We ran hybrid DFT (HSE06) on SnPdTe3Se in P3m1 (+1.5% (0001) biaxial strain) and found that its calculated band gap is 0.00 eV.

When PbCd4S5 (lead cadmium sulfide) in R3m is calculated with hybrid DFT (HSE06), the calculated smallest direct gap is 2.270 eV.

When SnSe2 in R-3m is calculated with DFT-LDA (remark: doubtful: it relaxed to a cell whose proportions differ from the given one's by over 8%), the bulk modulus is 36 GPa.

We ran DFT (PBEsol) on Ba2IrInO6 (barium iridium indium oxide) in C2/m and found that its calculated band gap is 0.00 eV.

When Ag7Ga2 intermetallic in P-3m1 (uniaxial strain ε = -1% along [0001]) is calculated with SevenNet-0 (machine-learned potential), the energy relative to the unstrained cell is 0.336 meV/atom and the uniaxial stress, positive in tension is -0.631 GPa.

In the lab, NiCO3 (R-3c) shows an ordered moment of 1.9 μB (for Ni, at 4.5 K, by neutron diffraction, on a powder). We ran SCAN on calcite-type nickelous carbonate (uniaxial strain ε = -1% along [1-100]) (remark: not the ground state) and found that its largest spin moment on one atom is 1.715 μB.

We ran hybrid DFT (HSE06) on MgTiAg4 intermetallic in Cmmm (uniaxial strain ε = +0.75% along [100]) and found that its volume is 17.4 Å³ per atom.

When SrPd2CdAl intermetallic in I-4m2 (same cell size and shape as SrPd2GaAl) is calculated with TM, the calculated band gap is 0.00 eV.

Experimentally, SnCl2 (Pnma) has a band gap of 3.9 eV (300 K, diffuse reflectance). We ran HSE06@PBE on tin dichloride in P-3m1 and found that its calculated band gap is 2.82 eV.

We ran DFT-LDA on Fe3Cu intermetallic in Pmm2 (remark: doubtful) and found that its energy relative to the P63/mmc order is 2.809 meV/atom.

When Nb2IrAl3 intermetallic in P63/mmc is calculated with r2SCAN-L, the density of states within about 0.4 eV of the Fermi level is 0.550 states/eV per atom.

When AgCu7 intermetallic in Fm-3m is calculated with DFT (PBEsol), the volume is 12.0 Å³ per atom.

We ran optB88-vdW on Hg4Cu3 intermetallic in I4/mmm (remark: doubtful: it relaxed to a cell whose proportions differ from the given one's by over 8%) and found that its volume is 16.9 Å³ per atom.

When HfZr3Si2C6 in P3m1 is calculated with PET-MAD-S 1.6 (machine-learned potential), the lowest optical phonon at the zone centre (negative if imaginary) is 52.10 cm⁻¹.

We ran hybrid DFT (HSE06) on RbScSSe in R3m (on the lattice of KScSSe) and found that its calculated band gap is 2.47 eV.

When Co2FeSi (Fm-3m) is measured, the formation enthalpy is -154 kJ/mol (powder, 298 K, high-temperature direct synthesis calorimetry). We ran DFT (r2SCAN) on Heusler Co2FeSi and found that its formation energy is -0.43 eV per atom.

We ran DFT (r2SCAN) on PdAu6In intermetallic in I4/mmm and found that its density of states within about 0.2 eV of the Fermi level is 0.283 states/eV per atom.

When C6H4Br2O2Te in Pc is calculated with MS0 (remark: doubtful), the mean electron effective mass is 2.20 electron masses.

When ZrMn6GaSn5 intermetallic in P-6m2 is calculated with optB88-vdW, the density of states within about 0.4 eV of the Fermi level is 0.726 states/eV per atom, the spin polarisation near the Fermi level is -17.89 % and the largest spin moment on one atom is 2.439 μB.

When Fe5CoPd2Ni2 intermetallic in P4/mmm (+1% (001) biaxial strain) is calculated with PBEsol+DMFT, the largest lasting moment of a d shell in the paramagnet is 2.630 μB and the largest instantaneous moment of a d shell is 2.813 μB.

Experimentally, Kr (Fm-3m) has a band gap of 11.6 eV (exciton series limit in absorption and reflection). When krypton in Im-3m is calculated with B3PW91, the calculated smallest direct gap is 9.215 eV.

When CrTi2SiC4 in P3m1 (same cell size and shape as WTi2SiC4) is calculated with WC, the density of states within about 0.2 eV of the Fermi level is 0.158 states/eV per atom, the spin polarisation near the Fermi level is 68.75 % and the largest spin moment on one atom is 1.957 μB.

We ran DFT-LDA on V3S2Te4 in P3m1 (same cell size and shape as Nb3S2Te4) and found that its density of states within about 0.2 eV of the Fermi level is 0.825 states/eV per atom, its spin polarisation near the Fermi level is -13.20 % and its largest spin moment on one atom is 0.668 μB.

We ran GFN1-xTB (tight binding) on B4NPAs2 in P-4m2 (remark: without LO-TO splitting) and found that its highest zone-center phonon frequency is 832 cm⁻¹.

We ran hybrid DFT (HSE06) on YScTl2S4 (yttrium scandium thallium sulfide) in P2/m and found that its mean distance from the S site to its 6 nearest neighbours is 2.952 Å.

We ran hybrid DFT (HSE06) on anti-Ruddlesden–Popper Ca4Bi2O and found that its calculated band gap is 1.51 eV.

When Cd2NiC10N4O8H14Cl4 in P-1 is calculated with DFT (PBEsol), the volume is 12.0 Å³ per atom.

We ran r2SCAN+SOC on CaLaAlSn in Amm2 and found that its formation energy is -0.64 eV per atom.

When SbGaCl6 in C2 is calculated with PET-MAD-S 1.6+D3(BJ) (machine-learned potential), the formation energy is -1.18 eV per atom.

When MgBeZn4Se6 (magnesium beryllium zinc selenide) in P3m1 is calculated with DFT-LDA (remark: doubtful: it includes the strain energy of another functional's geometry), the formation energy is -0.75 eV per atom.

We ran DFT (PBEsol) on tetragonal strontium titanium trioxide (-3% biaxial strain in (001), no Poisson relaxation) and found that its energy relative to the unstrained cell is 30.37 meV/atom and its mean in-plane stress, positive in tension is -14.22 GPa.

When Nb4CO2N in P4/mmm is calculated with PBEsol+DMFT, the largest lasting moment of a d shell in the paramagnet is 0.156 μB, the largest instantaneous moment of a d shell is 1.673 μB and the mass enhancement of the quasiparticles is 1.121.